Computed values

With optB86b-vdW, we obtain for In4Te3 (Pnnm, No. 58) a ΔE_f of -0.27 eV per atom. Experiment gives it a formation enthalpy of -235.5 kJ/mol, or -0.3487 eV/atom (powder, 298.15 K, bomb calorimetry of the reaction with Te to InTe). Calculations on 2H-MoSe2 with PBE0 yield an electronic dielectric constant of 10.5. When it is measured, the electronic permittivity is 17.1 (2H, in the basal plane, infrared reflectivity). Calculations on cubic perovskite CsCaCl3 with B3LYP yield a lattice constant a of 5.502 Å. When it is measured, a = 5.399 Å (cubic perovskite, 260 K, neutron powder diffraction). Calculations on greenockite (CdS) with AM05 yield a B_0 of 58 GPa. In experiments on it, the bulk modulus is 62 GPa. With r2SCAN0, we obtain for α-LiIO3 (remark: of the electrons alone, at long wavelengths) an index of refraction of 1.77 and a double refraction of 0.122. Measurements on LiIO3 (P63) find a refractive index of 1.86 (single crystal) and a size of the birefringence of 0.15 (α, single crystal, approximate, no - ne). With vdW-DF3-opt2, we obtain for Heusler Co2MnSn a magnetic moment of 1.26 Bohr magnetons per atom. Experiment gives it a saturation moment per atom of 1.24 μB (low temperature compared to Tc, SQUID magnetometry). With PBE0, we obtain for Fe3Al2Si3O12 (Ia-3d, No. 230) a computed bandgap energy of 4.70 eV. Calculations on FeGe2 (I4/mcm, No. 140) with PBE0 yield a mean atomic volume of 14.8 Å^3/atom. With HSEsol, we obtain for BaSm2ZnO5 (Pnma, No. 62) (remark: 4f levels left out) a computed minimum vertical gap between the valence and conduction bands of 4.52 eV. Calculations on Heusler Rh2MnSn (Fm-3m, No. 225) with GGA-PBE yield a ΔE_f of -0.41 eV per atom. With optB88-vdW, we obtain for chalcostibite CuSbS2 a mean atomic volume of 21.4 Å^3/atom. When it is measured, the volume is 20.70 Å³/atom (diffraction). With GGA-PBEsol, we obtain for LiMgPO4 (Pnma, No. 62) (remark: of the electrons alone, at long wavelengths) an index of refraction of 1.65 and a double refraction of 0.0205. Calculations on Zn2MoO4(SeO3) (P21, No. 4) with vdW-DF3-opt2 yield a lattice constant a of 5.157 Å, a cell length b of 8.309 Å, a c of 7.242 Å and a lattice parameter β of 99.02 degrees. Calculations on AsI3 (R-3) (on the r2SCAN+rVV10 structure) with G₀W₀@r2SCAN yield a computed bandgap energy of 3.13 eV. In experiments on it, the band gap is 2.54 eV (single crystal, linear extrapolation to 0 K). With PBE0, we obtain for α-As2Te3 (C2/m) a computed bandgap energy of 1.19 eV. In the lab, it shows a band gap of 1.0 eV (monoclinic, 0 K). With PBE0, we obtain for SiI4 (Pa-3, No. 205) a ΔE_f of -0.46 eV per atom. In the lab, it shows a formation enthalpy of -199 kJ/mol, or -0.412 eV/atom (298 K). With PBE0, we obtain for LiMgVO4 (Cmcm) a lattice constant a of 5.628 Å, a cell length b of 8.566 Å and a c of 6.213 Å. Measurements on it find a = 5.628, b = 8.612, c = 6.238 Å (293 K, diffraction, on the paper's own axes). Calculations on rock salt YSb (Fm-3m, No. 225) with LDA yield a lattice constant a of 6.060 Å. Experiment gives it a = 6.165 Å (NaCl type). With r2SCAN+D3, we obtain for SrFe2As2 (I4/mmm, No. 139) a m_spin(Fe) of 2.82 μB. In the lab, SrFe2As2 (I4/mmm) shows an ordered moment of 1.01 μB (for Fe, in the slightly orthorhombic phase below 205 K, at 1.5 K, by neutron diffraction, on a powder). Calculations on rock salt SrSe with PET-OMat, harmonic, on a structure that the potential relaxed and DFT didn't yield a zone-centre transverse optical phonon frequency of 127 cm⁻¹. In the lab, it shows a zone-centre TO phonon of 141 cm⁻¹. With r2SCANh, we obtain for calciotantite (CaTa4O11) (remark: of the electrons alone, at long wavelengths) an index of refraction of 2.11 and a double refraction of 0.0578. Calculations on cubic Ag2MoO4 with r2SCAN0 yield a static dielectric constant ε_0 of 9.7. Measurements on it find a static permittivity of 8.08 (ceramic, microwave, sintered at 450 C). With AM05, we obtain for ilmenite (FeTiO3) a lattice constant a of 5.020 Å and a c of 13.898 Å. As measured, it has a = 5.088, c = 14.18 Å (ilmenite, 298 K, neutron diffraction). With optB88-vdW, we obtain for α-BeCl2 a ΔE_f of -1.67 eV per atom. As measured, BeCl2 (Ibam) has a formation enthalpy of -490 kJ/mol (powder, 298 K, reaction calorimetry). With SCAN, we obtain for AuCl3 (P21/c, No. 14) a lattice constant a of 6.610 Å, a cell length b of 11.163 Å, a c of 6.458 Å and a lattice parameter β of 113.55 degrees. In experiments on it, a = 6.57, b = 11.04, c = 6.44 Å (X-ray cell quoted from Acta Cryst. 11, on the paper's own axes). Calculations on EuGa2Se4 (Fddd, No. 70) with HSE06+D3 yield a m_spin(Eu) of 6.93 μB. With r²SCAN, we obtain for LaIr3 (R-3m, No. 166) a lattice constant a of 5.391 Å and a c of 26.597 Å. In experiments on it, a = 5.32, c = 26.34 Å (rhombohedral PuNi3 type, hexagonal setting, diffraction). With rev-vdW-DF2, we obtain for Heusler Co2MnSi (Fm-3m, No. 225) a magnetic moment of 1.25 Bohr magnetons per atom. Measurements on it find a saturation moment per atom of 1.268 μB (L2_1 full Heusler, 4 K, neutron diffraction). Calculations on zinc blende GaAs with LDA yield a lattice constant a of 5.602 Å. In the lab, it shows a = 5.653 Å (300 K). With r2SCANh, we obtain for 1T-TiSe2 (P-3m1, No. 164) (remark: without LO-TO splitting) a maximum zone-center phonon frequency (no LO-TO splitting) of 311 cm⁻¹. Calculations on K2Cd(CN)4 (Fd-3m, No. 227) with GGA-PBEsol yield a shear modulus (isotropic average) of 3.43 GPa, a polycrystalline Young's modulus E of 9.58 GPa, an isotropic transverse contraction ratio of 0.399, an elastic stiffness coefficient c11 of 21.6 GPa, an elastic stiffness coefficient c12 of 12.9 GPa and an elastic stiffness coefficient c13 of 12.9 GPa. Calculations on SrHI3O9 (P21/c, No. 14) (on the r2SCAN structure) with r2SCAN0 yield a computed minimum vertical gap between the valence and conduction bands of 5.59 eV.